Calculated properties

AM05 predicts that tetragonal aluminum tantalate (P-4m2) (remark: doubtful) has an orientationally averaged effective hole mass (harmonic average) of 0.999 mₑ.
rSCAN predicts that cubic barium selenide (Fm-3m) (lattice fixed to that of BaTe) has a calculated E_gap of 2.5 eV. Experimentally, unstrained BaSe (phase not stated) has a band gap of 3.42 eV (2 K, indirect, X-Γ).
r2SCAN+D4 predicts that rhombohedral antimony telluride (R-3m) (remark: without LO-TO splitting) has a highest Γ-point phonon frequency of 173 1/cm. In experiments on it, the highest zone-centre phonon is 165 cm⁻¹ (rhombohedral, Raman spectroscopy).
GGA-PBEsol predicts that Zr2GeSiO8 (Pm) has a volume of 11 Å^3/atom.